DFT results

With r2SCAN, we obtain for B2 LuIr [No. 221] a bulk elastic modulus of 160 GPa.
Calculations on a (100)-oriented La32AsN31 surface [No. 221] with r2SCAN yield an E_surf of 0.57 J m-2.
With RPBE, we obtain for a (210)-oriented BiNiSe surface [No. 198] (no spin) a work function of 4.42 eV.
Calculations on a neutral Te monovacancy in Pb5Bi2Te8 [No. 164] with r2SCAN+rVV10 yield a total magnetic moment change ΔM upon vacancy formation of 0.00 Bohr magnetons.
Calculations on NaLi2PS4 [I-42m] with r2SCAN yield a G of 14 GPa and an elastic modulus of 37 GPa.
With r2SCAN+D4, we obtain for Y2C electride [R-3m] a net spin moment of 0.10 Bohr magnetons per atom.
With r2SCAN, we obtain for a (100)-oriented surface of mullite-type PbAlO(BO3) an E_surf of 1.02 J m-2.
With r2SCAN+rVV10, we obtain for NaLa16Cu15Sb32 [No. 121] an average volume per atom of 24.9 Å³/atom.
With HSE06, we obtain for chalcopyrite copper aluminum ditelluride a computed lowest direct bandgap of 2.20 eV and a computed band gap with SOC of 1.99 eV. When it is measured, the band gap is 2.06 eV (approximate) and the band gap is 2.06 eV.
Calculations on Cs3CdTe3 [No. 12] with r2SCAN+rVV10 yield a net spin moment of 0.00 Bohr magnetons per atom.
Calculations on ZrNbSn [No. 139] with PBEsol yield a D_calc of 8.12 g/cc, an energy above the lowest-energy combination of other phases of 11 meV per atom and a total density of states (TDOS) at E_F of 0.53 per eV per atom.
With r2SCAN, we obtain for Zr3BiN [No. 63] a G of 54 GPa and an elastic modulus of 141 GPa.
With r2SCAN+rVV10, we obtain for kappa-Hf9Mo4Co an average volume per atom of 19.3 Å³/atom.
Calculations on HgCdSeS [No. 160] with derived from HSE06, and from the study of doping limits (r2SCAN+rVV10, against HSE06's band edges) yield a separation of the n-type and p-type Fermi-level pinning energies of 1.58 eV.
Calculations on a (0001)-oriented Co3Si2 surface [No. 164] (no spin) with r2SCAN yield an E_surf of 2.15 J m-2.
With r2SCAN, we obtain for a (11-2)-oriented Ru3Ir7 surface [No. 12] an oxygen adsorption energy calculated with the r²SCAN functional of 0.04 eV, a r²SCAN adsorption energy of CO of -2.19 eV and a r2SCAN adsorption energy of O relative to that of CO of 2.232 eV.
With r2SCAN+rVV10, we obtain for C4H2O3 [No. 19] a lattice energy U_L of 79.4 kJ mol⁻¹.
Calculations on thorium titanate (ThTi2O6) [No. 12] with derived from HSE06, and from the study of self-trapping (r2SCAN, with the carrier's self-interaction removed) yield a computed band-gap energy reduced by the depth of the small hole polaron level of 2.89 eV.
With HSE06, we obtain for Mg2Ga2Te5 [P-3m1] a computed lowest direct bandgap of 0.77 eV.
Calculations on fcc yttrium [No. 225] (no spin) with r2SCAN yield an E_f of 0.09 eV per atom.
Calculations on Ti on V's site in LaV3O9 [P21/m] with the study of a defect in DD-RSH-CAM (with r2SCAN's lattice and size correction) yield an E_C − E_D (DD-RSH-CAM) of 3.77 eV, an E_A − E_VBM of the defect (DD-RSH-CAM) of 2.80 eV and a DD-RSH-CAM depth of the defect's deepest level from the nearer band edge of 2.80 eV.
Calculations on La7Ga16MoO36 [No. 8] with r2SCAN yield a D_calc of 5.97 g/cc, an energy above the lowest-energy combination of other phases of 72 meV per atom and an E_coh of 5.54 eV per atom.
With r2SCAN, we obtain for the (001) surface of NaGdMgWO6 [P21] an E_surf of 0.88 J m-2.
Calculations on AuInSe2 [No. 121] with r2SCAN+rVV10 yield an average volume per atom of 27.7 Å³/atom.
Calculations on a (010)-oriented Mn6Co5Ge surface [No. 65] with r2SCAN yield an E_surf of 2.00 J m-2.
With a search for surface states (r2SCAN), we obtain for HfZr2N4 [No. 63] a computed extent of unoccupied surface states into the band gap of 0.00 eV, a computed in-gap extent of occupied surface states above the bulk VBM of 0.00 eV and a computed total extent of surface states into the band gap of 0.00 eV.
Calculations on LiBiS2 [No. 166] with an optimally tuned hybrid with spin-orbit coupling yield a computed VBM–CBM gap of 1.31 eV.
With r2SCAN+U, we obtain for Sc7V9O24 [No. 1] an average volume per atom of 11.1 Å³/atom.
With r2SCAN, quasi-harmonic to first order, we obtain for Zr2InN MAX phase an α_V/3 at 300 K (r2SCAN) of 8.2 ppm/K, a mean linear CTE (300–1000 K, r2SCAN) of 9.0 ppm/K, a thermodynamic Gruneisen parameter γ_th at T = 300 K from the r2SCAN meta-GGA of 1.63 and a r2SCAN thermal pressure coefficient at 300 K of 3.42 MPa/K.
With r2SCAN, we obtain for Ruddlesden-Popper barium orthostannate a high-frequency dielectric constant of 3.99, a lowest zone-center optical phonon frequency of 91 cm⁻¹ and a highest zone-centre vibrational frequency including the LO shift of 665 cm⁻¹.
Calculations on RbErZnTe3 [No. 63] with r2SCAN+rVV10 yield an E_f of -1.27 eV per atom.
Calculations on HfTaC2 [No. 166] with r2SCAN yield a net spin moment of 0.00 Bohr magnetons per atom.